DFT results

Calculations on the (10-11) face of Al2WO6 in P321 with r2SCAN yield a surface formation energy of 1.1 J m-2.
Calculations on Ho4Si3B8 in P21 (no spin) with r2SCAN (remark: 4f levels left out) yield a calculated energy gap of 0.0 eV.
Calculations on TiVTe2 in P-3m1 with r2SCAN+rVV10 yield an E_f of -0.7 eV/atom.
Calculations on Sc4MgCu4Zn in P4/m with r2SCAN yield a density of 5.09 g/cm^3, an energy above the convex hull of competing phases of 24 meV atom⁻¹, an energy of cohesion of 3.74 eV/atom and a DOS at EF of 0.55 per eV per atom.
With r2SCAN, we obtain for the (110) surface of Cs2Ba4CuZn4Ge4Si25 in I-4 a surface formation energy of 0.9 J m-2.
Calculations on the (001) face of Cs4Li3MgSbTe3 in C2/m with HSE06, as a correction to r2SCAN+rVV10 yield a HSE06 ionization potential of 2.14 eV and an EA (HSE06, most stable surface) of 0.00 eV.
With r2SCAN+U, we obtain for La3NiAlO7 in P63 (remark: the magnetic order is undecided) a net magnetic moment μ of 0.2 μB per atom.
With r2SCAN, we obtain for NaAuIn3Bi in Cmcm a bulk modulus B0 of 48 GPa.
Calculations on CoHPO3·H2O in P1 with r2SCAN+U+rVV10 yield a bulk modulus B0 of 24 GPa.
With r2SCAN, we obtain for Zr3O5Cl2 in C2/m a bulk modulus B0 of 43 GPa.
With r2SCAN, we obtain for RuIr4Pd2Hg2CdGa6 in Pmm2 a volume per atom of 16 Å^3/atom.
With r2SCAN, we obtain for Hf15N16 in Im-3m a density of 13.12 g/cm^3, an energy above the convex hull of competing phases of 27 meV atom⁻¹, an energy of cohesion of 7.44 eV/atom and a DOS at EF of 0.26 per eV per atom.
Calculations on VMoAs22Te12Se24 in P1 with r2SCAN+rVV10 (remark: the magnetic order is undecided) yield a net magnetic moment μ of 0.1 μB per atom.
With r2SCAN, we obtain for Zn3TeO6 in R-3 a volume per atom of 11 Å^3/atom. In experiments on Zn3TeO6 (C2/c), the volume is 11.32 Å³/atom (293 K, diffraction).
With r2SCAN, we obtain for Sc4Ti9C11 in C2/m an E_f of -0.9 eV/atom.
With HSEsol, we obtain for SnGe3Te4 in R3m an E_f of -0.1 eV/atom.
With r2SCAN, we obtain for GeB4O7 in P-1 a density of 2.37 g/cm^3, an energy above the convex hull of competing phases of 55 meV atom⁻¹ and an energy of cohesion of 6.34 eV/atom.
Calculations on the (001) face of Ca3SiO in Pnma with r2SCAN+rVV10 yield a surface formation energy of 1.0 J m-2.
With HSE06, we obtain for SrCaGaPN4 in I-4 a net magnetic moment μ of 0.0 μB per atom.
With r2SCAN, we obtain for Zn16Ge16AsN31 in P1 a bulk modulus B0 of 178 GPa.
With r2SCAN+rVV10, we obtain for CsRbNi12In14 in P-3m1 a bulk modulus B0 of 47 GPa.
With PBEsol, we obtain for Y3OsC in Cmcm a bulk modulus B0 of 101 GPa.
With r2SCAN, without spin-orbit coupling, averaged at 300 K, over all directions, we obtain for Ba12Zn11PdZr2S28 in Fmm2 an average hole effective mass of 16.37 m_0.
Calculations on FeB in Pnma with PBEsol yield a volume per atom of 8 Å^3/atom. In experiments on it, the volume is 8.23 Å³/atom (300 K, diffraction).